DFT results

## Li2AgCd (F-43m)
DFT-PBEsol results
lattice constant a: 6.463 angstrom
density ρ: 5.761 g/cm3
average nearest-neighbor distance: 2.799 angstrom
shortest nearest-neighbor distance: 2.799 angstrom

## GeSi2N4 (Pm), neutral N vacancy (site 8 of 8), 28-atom cell, from the pure elements
PET-OMat-S (machine-learned potential) results
defect formation energy: 4.97 eV

## BC2N (P2221), (110) surface, 5.1 Å film
DFT-PBEsol results
E_surf: 2.41 J/m2

## MgCdZnO3 (P21/m), (100) facet, thickness t = 16.4 Å
DFT-r2SCAN results
E_surf: 2.02 J/m2

## Li3As (P6/mmm)
PET-OMAD-S+D3(BJ) (machine-learned potential) results
ΔHf: -0.55 eV per atom
experiment: Li3As (P63/mmc): formation enthalpy -340 kJ/mol

## WSiC2 (P63mc), neutral Si vacancy, 32-atom cell, from the pure elements
RPBE results
remark: doubtful: it includes the strain energy of another functional's geometry
defect formation energy: 3.68 eV

## TaB (Fm-3m), neutral v_B defect, supercell size: 32 atoms
DFT-PBEsol results
D(E) averaged from about 0.4 eV below to about 0.4 eV above EF: 0.239 states/eV per atom

## ilmenite LiNbO3, Zr_Nb defect, 1 in every 8 substituted
DFT-PBEsol results
total magnetization of the cell: 0.996 μB
maximum spin magnetic moment on a single atom: 0.068 μB

## ilmenite-type MgGeO3 (R-3), (0001) facet, thickness t = 13.8 Å
PBE+rVV10L results
ionization potential (IP): 5.82 eV

## YBiV2O8 (I-4m2)
AM05 results
volume: 13.8 Å3/atom

## α-Ti2O3
SevenNet-0 (machine-learned potential) results
volume: 10.6 Å3/atom
experiment: volume 10.53 Å³/atom (diffraction)

## SnGeO4 (Pmmm)
SevenNet-0+D3(BJ) (machine-learned potential) results
K0: 200 GPa

## rutile GeO2 (P42/mnm), (100) surface, 13.3 Å film
DFT-PBEsol results
electron affinity: 6.47 eV

## Hg2SeTe (R3m), Al_Hg defect (next to 3 Se and 1 Te), 1 in every 14 substituted
DFT-PBE results
substitutional energy: -0.83 eV

## Ti3Al8 (C2/m)
PET-OMat-S (machine-learned potential) results
volume: 16.0 Å3/atom

## GaP, (110) facet, thickness t = 3.9 Å
HSE06@PBE results
electron affinity: 3.45 eV
experiment: electron affinity 3.45 eV (single crystal, (110) face, cleaved surface, approximate preliminary value, photoemission)

## double perovskite Sr2AlTaO6, neutral Sr_Ta defect, supercell size: 40 atoms
DFT-PBE results
total magnetization of the cell: 3 μB
maximum spin magnetic moment on a single atom: 0.248 μB

## PdZn (R-3m), neutral Zn_Pd defect, supercell size: 32 atoms, chemical potential limit: Pd-rich
DFT-PBE results
remark: doubtful: it includes the strain energy of another functional's geometry
defect formation energy: 1.14 eV

## Mn5Si3-type Y5Si3, Bi_Si defect, with 16.7% bismuth
rSCAN results
D(E) averaged from about 0.4 eV below to about 0.4 eV above EF: 0.591 states/eV per atom

## InGaAlP3 (P3m1), Hg_Al defect (site 1 of 2), 1 in every 6 substituted
DFT-PBE results
calculated largest Eg near the Fermi energy: 0.955 eV
calculated electronic gap between occupied and empty levels: 0.000 eV

## Mg2CdZnO4 (Cm), In_Cd defect (site 2 of 2), 1 in every 4 substituted
revPBE results
calculated largest Eg near the Fermi energy: 1.188 eV
calculated electronic gap between occupied and empty levels: 0.000 eV

## A15 Zr3Au, neutral v_Zr defect, supercell size: 32 atoms, chemical potential limit: Zr-rich
DFT-PBEsol results
defect formation energy: 2.41 eV

## CdPSe3 (R-3), isolated sheet, 1 monolayer
rev-vdW-DF2 results
average nearest-neighbor distance: 2.340 angstrom
vertical height h between the lowest and highest atoms: 3.584 angstrom
lattice constant a: 6.555 angstrom

## BiAsSeTe2 (R3m), sheet, 2 layers
PBE+D3(BJ) results
remark: doubtful
ionization potential (IP): 4.97 eV